First-principles data

In experiments on SiO2 (C2221) at ambient pressure, the volume is 15.08 Å³/atom (diffraction). silica [C2221, orthorhombic] (external pressure of 4 GPa) was studied in DFT (LDA), where its mean atomic volume equals 13 Å^3/atom.

Cs2Rb2HFBr2 [P2/m, monoclinic] was studied in hybrid DFT (HSE06) (remark: doubtful: it includes the strain energy of another functional's geometry), where its alloy formation enthalpy from the P2/m parent compounds Rb4HFBr2 and Cs4HFBr2 equals 11.79 meV/atom.

Within DFT (PBEsol), RbNaZn2Sb2 [P-3m1, trigonal] is found to have a wavenumber of the lowest-lying optical phonon at the Brillouin zone centre (negative if imaginary) of 42.65 cm^-1.

ScPt2Sn [P4/mmm, tetragonal] was studied in OFR2, where its DOS within ~0.2 eV of E_F equals 0.494 states/eV per atom and its average electron speed at the Fermi level equals 5.584 10⁵ m/s.

molybdenum triboride [R-3m, rhombohedral] was studied in r²SCAN+SOC, where its formation energy from the elements equals -0.3 eV per atom.

Ag6SbAsO8 [P23, cubic] was studied in hybrid DFT (HSE06), where its mean atomic volume equals 15 Å^3/atom.

Within HISS+SOC, Ga3Al3As4Sb2 [Cm] is found to have a mean atomic volume of 25 Å^3/atom.

Within DFT (PBEsol), BaZn2Al2 [P4/mmm] is found to have a room-temperature resistivity of 21 μΩ cm.

Cd5Hg3S8 [P3m1, trigonal] was studied in Stillinger-Weber (force field) (remark: without LO-TO splitting), where its highest optical phonon frequency at Γ equals 378 cm^-1.

Nb3AlCN [P-3m1, trigonal] was studied in DFT (r2SCAN), where its formation energy from the elements equals -0.8 eV per atom.

Within DFT (r2SCAN), In3SbSe2 [I4/mmm] (+2.4% uniaxial strain along [110], other dimensions held) is found to have a calculated band-gap energy of 0.0 eV.

In2AlP2As [Cm, monoclinic] (external pressure of 0.5 GPa) was studied in hybrid DFT (HSE06) (remark: without LO-TO splitting), where its highest optical phonon frequency at Γ equals 413 cm^-1.

ZrHfNiSi3 [Amm2, orthorhombic] (in the ZrTiNiSi3 lattice) was studied in hybrid DFT (HSE06), where its calculated band-gap energy equals 0.0 eV.

In2Ga2As2PSb [Cmm2] was studied in rVV10 (remark: doubtful: it includes the strain energy of another functional's geometry), where its alloy formation enthalpy from the Cmm2 parent compounds In2Ga2P3Sb and In2Ga2As3Sb equals 3.544 meV/atom.

Ag2AlGaS4 [I-4, tetragonal] was studied in WC, where its harmonic mean of the directional hole effective masses equals 0.534 m0.

Within MACE-MPA-0 (machine-learned potential), hafnium digermanide [Cmcm, orthorhombic] ((010) in-plane biaxial strain of -1.5%) is found to have a wavenumber of the lowest-lying optical phonon at the Brillouin zone centre (negative if imaginary) of 76.02 cm^-1.

Ba2SrPbTe3S [Pm, monoclinic] was studied in DFT (PBEsol), where its isotropic aggregate V_S equals 1.815 km/s and its Debye characteristic temperature from elastic data equals 181.9 K.

Within DFT (PBEsol), Mg6S3OSe2 [P1, triclinic] is found to have a harmonic mean of the directional hole effective masses of 1.039 m0, an isotropic shear modulus μ (Hill approximation) of 18.62 GPa, an aggregate Young's modulus Y (VRH) of 50.59 GPa, a maximum phonon frequency at Γ (simulation cell) of 434.0 cm^-1, an alloy formation enthalpy from the Cc parent compounds Mg3S2Se and Mg3O2Se of 26.79 meV/atom and a polycrystalline Poisson's ratio ν (Hill average) of 0.359.

Al3As2Sb [P3m1, trigonal] was studied in DFT (r2SCAN), where its a equals 4.121 Å, its unit cell dimension c equals 20.40 Å, its density equals 3.902 g/cm3, its mean nearest-neighbour distance equals 2.505 Å, its shortest bond length from Sb to its first coordination sphere equals 2.593 Å and its d_max from Sb to its first coordination shell equals 2.671 Å.

Within DFT (r2SCAN), Na4H4TeSSe2 [Cm, monoclinic] is found to have a formation energy from the elements of -0.7 eV per atom.

Within vdW-DF3-opt1, Ba2Sr4Se3Te3 [C2/m, monoclinic] is found to have a calculated band-gap energy of 1.6 eV.

Within DFT (r2SCAN), MgY3C [Pm-3m, cubic] is found to have a wavenumber of the lowest-lying optical phonon at the Brillouin zone centre (negative if imaginary) of 108.3 cm^-1.

BaSrSe2O6 [R-3, rhombohedral] (uniaxial [1-100] strain of +1.5%, laterally clamped) was studied in DFT (PBEsol), where its static dielectric constant ε_0 equals 12.

Within rVV10, TlHIBr [Ima2, orthorhombic] is found to have a mean atomic volume of 31 Å^3/atom.

ZnGa2S2Te2 [C2, monoclinic] was studied in hybrid DFT (HSE06) (remark: doubtful), where its harmonic mean of the directional hole effective masses equals 0.299 m0.

Ti4NbMo3N4 [I4mm, tetragonal] was studied in DFT (PBEsol), where its isotropic aggregate V_S equals 3.839 km/s and its Debye characteristic temperature from elastic data equals 561.0 K.

Within EAM (force field), TaW2Ti [C2/m, monoclinic] is found to have a wavenumber of the lowest-lying optical phonon at the Brillouin zone centre (negative if imaginary) of 84.44 cm^-1.

Experiment gives unstrained ZnCN2 (I-42d) a volume of 13.16 Å³/atom (293 K, diffraction). Within mBEEF, zinc cyanamide [R-3m, rhombohedral] ((11-20) in-plane biaxial strain of -2.4%) is found to have a mean atomic volume of 11 Å^3/atom.

Within hybrid DFT (HSE06), CoPtF6 [R-3, rhombohedral] ((10-10) in-plane biaxial strain of -0.8%) (remark: without LO-TO splitting) is found to have a highest optical phonon frequency at Γ of 631 cm^-1.

Experimentally, unstrained FePt3 (disordered, Fm-3m) has a saturation moment per atom of 1 μB (disordered by plastic deformation, 24.9 at.% Fe). L12 FePt3 ((001) in-plane biaxial strain of +1.6%) was studied in MVS (remark: not the ground state), where its total magnetic moment per atom equals 1.3 μB per atom.

InAl3P2As2 [Cmm2, orthorhombic] was studied in DFT (r2SCAN) (remark: without LO-TO splitting), where its highest optical phonon frequency at Γ equals 408 cm^-1.

Within DFT (PBEsol), MgCdRh2Ge [Cm, monoclinic] is found to have a DOS within ~0.4 eV of E_F of 0.426 states/eV per atom, a maximum phonon frequency at Γ (simulation cell) of 323.9 cm^-1 and an alloy formation enthalpy from the Immm parent compounds Mg2Rh2Ge and Cd2Rh2Ge of -7.942 meV/atom.